Simulation summary

[HSE06@PBE] orthorhombic ordered AgCl₀.₆Br₀.₄ in Immm: calculated band gap = 2.12 eV
[GFN1-xTB (tight binding)] monoclinic SnSi₅Ge₆ in Cm, under uniaxial strain of +2.4% in the [100] direction, other dimensions fixed: energy relative to the unstrained cell = 5.492 meV/atom, uniaxial stress, positive in tension = 2.984 GPa
[PBE] orthorhombic YAlO₃ in Pnma (remark: doubtful: it includes the strain energy of another functional's geometry): energy relative to the Pm-3m structure = -149.8 meV/atom
[PBE] Cr2SeTe in P-3m1: lattice constant a = 3.943 Å, lattice constant c = 12.54 Å, density = 6.109 g/cm³, mean distance to the nearest neighbour = 2.754 Å
[rSCAN] fluorite-type PtSn2 in Fm-3m: volume = 22.7 Å³ per atom [experiment: volume 22.25 Å³/atom (diffraction)]
[LDA] trigonal SnSi₅ in P3m1, -1.2% (0001) biaxial strain: lowest optical phonon at the zone centre (negative if imaginary) = 68.99 cm⁻¹
[HSE06] Cd4SeSTe2 in Pm, +2.4% biaxial strain in the (001) plane: calculated smallest direct gap = 0.484 eV
[PBE] rock-salt SrS: static permittivity = 11.9 [experiment: static permittivity 9.4]